First-principles data

Within r2SCAN, Ba2SeH2 in #139 is found to have a me* of 0.50 m_0. intermetallic InAlZn2 in #123 was studied in PBEsol, where its ΔHf equals 0.10 eV/atom. intermetallic Cu2PdZn4 in #139 was studied in PET-OMAD-S (machine-learned potential) (remark: without LO-TO splitting), where its highest optical phonon frequency at Γ equals 263 cm^-1. Within LDA, ErOF in #129 is found to have a largest on-site spin moment of 2.842 μ_B. Within r2SCAN, AlRbC2O6 in #148 is found to have an atomic volume of 12.2 Å³/atom. intermetallic RuPd in #129 was studied in PBEsol+SOC, where its calculated band gap Eg equals 0.00 eV. Within PET-MAD-S 1.6+D3(BJ) (machine-learned potential), W2Mo2Se7S in #8 ([001] axis strained uniaxially by -1.5%) (remark: without LO-TO splitting) is found to have a highest optical phonon frequency at Γ of 401 cm^-1. Within r2SCAN, BiLu2AsO8 in #5 (+2.4% (001) biaxial strain) (remark: doubtful: the cells may differ in a second way, such as a distortion that only some of them made, so their differences needn't come from the stated change) is found to have a static dielectric constant of 16.8. intermetallic SrPdAg4 in #187 was studied in r2SCAN, where its lattice parameter a equals 5.612 Å, its c equals 4.580 Å, its mass per unit volume equals 8.313 g cm⁻³ and its average nearest-neighbour interatomic distance equals 2.871 Å. Within WC, the lutetium scandium tantalum oxide LuScTa2O8 in #5 is found to have a harmonic average of the effective mass of holes over crystal directions of 2.056 m_0. Within HSE06, SiS2 in Pna21 (-0.75% biaxial strain in the (001) plane) is found to have a calculated band gap Eg of 4.21 eV. As measured, PdZr2 (I4/mmm) has a volume of 19.87 Å³/atom (diffraction). Within BLYP, intermetallic PdZr2 in #140 is found to have an atomic volume of 21.1 Å³/atom. Within PBEsol, MoCuAl in I4mm is found to have an atomic volume of 13.7 Å³/atom. In the lab, PtAs2 (Pa-3) shows a volume of 17.71 Å³/atom (diffraction). Within HISS+SOC, the platinum arsenide PtAs2 in #205 is found to have an atomic volume of 17.6 Å³/atom. Within M06, the copper bismuth zirconium sulfide CuBiZrS4 in #74 is found to have a calculated direct band gap of 1.866 eV. Within AFQMC, K2SiN2 in #139 is found to have a crystal binding energy relative to isolated atoms of 3.444 eV/atom. the indium aluminum oxide InAlO2 in #8 was studied in rVV10, where its O-site bond length averaged over the 2 nearest neighbours equals 1.792 Å. Within EAM (force field), Ti5Ta in P-1 is found to have an atomic volume of 17.9 Å³/atom. Within PBEsol, RbHS in P21/m (-1.5% biaxial strain in the (010) plane) is found to have an elastic strain energy of 0.778 meV atom⁻¹ and a direction-averaged in-plane stress σip (positive for tension) of -0.325 GPa. intermetallic Gd3PdRh5In3 in #44 was studied in PET-OMat-S (machine-learned potential), where its atomic volume equals 18.9 Å³/atom. Within MACE-MPA-0+D3(BJ) (machine-learned potential), Ga4In3P6As in #160 (-1.5% (0001) biaxial strain) (remark: without LO-TO splitting) is found to have a highest optical phonon frequency at Γ of 373 cm^-1. Zr3CoNi2Si3 in P-62m was studied in HSE06, where its calculated band gap Eg equals 0.00 eV. Within MACE-MPA-0 (machine-learned potential), Hf3BN in #160 is found to have an atomic volume of 15.1 Å³/atom. KTlCu4Nb2S8 in Pm was studied in TM, where its calculated direct band gap equals 1.637 eV. Within RS-DDH, the lithium silver gold telluride Li4AgAu3Te4 in #12 is found to have a calculated direct band gap of 2.359 eV. intermetallic TiNbMoAl in #99 was studied in TM, where its density of electronic states g(E) within roughly 0.2 eV on either side of the Fermi level equals 0.506 states/eV per atom and its average Fermi velocity equals 2.826 10⁵ m/s. Within PBEsol, the magnesium cadmium sulfide Mg2Cd3S5 in #160 (at 0.5 GPa) is found to have an atomic volume of 23.6 Å³/atom. the vanadium hydride VH in #66 was studied in LDA, where its density of electronic states g(E) within roughly 0.2 eV on either side of the Fermi level equals 0.332 states/eV per atom and its average Fermi velocity equals 4.290 10⁵ m/s. Al2In3P4N in #44 was studied in PBEsol, where its ΔHf equals -0.29 eV/atom. Within MS-PBEl, intermetallic YNiAuZn in #160 ((0001)-plane biaxial strain: +2.25%, cell clamped out of plane) is found to have a density of electronic states g(E) within roughly 0.2 eV on either side of the Fermi level of 0.574 states/eV per atom, an average Fermi velocity of 5.518 10⁵ m/s, an elastic strain energy of 13.48 meV atom⁻¹ and a direction-averaged in-plane stress σip (positive for tension) of 4.736 GPa. Within revTPSS, intermetallic V2MnFe in #225 is found to have a density of electronic states g(E) within roughly 0.2 eV on either side of the Fermi level of 1.041 states/eV per atom, an average Fermi velocity of 2.443 10⁵ m/s, a spin polarisation near the Fermi level of 49.98 % and a largest on-site spin moment of 0.599 μ_B. Experiment gives unstrained AgMnO2 (C2/m) a band gap of 1.43 eV (powder, indirect optical transition). Within HSE06, AgMnO2 in C2/m (+2% biaxial strain in the (100) plane) (remark: not the ground state; doubtful) is found to have a calculated band gap Eg of 1.80 eV.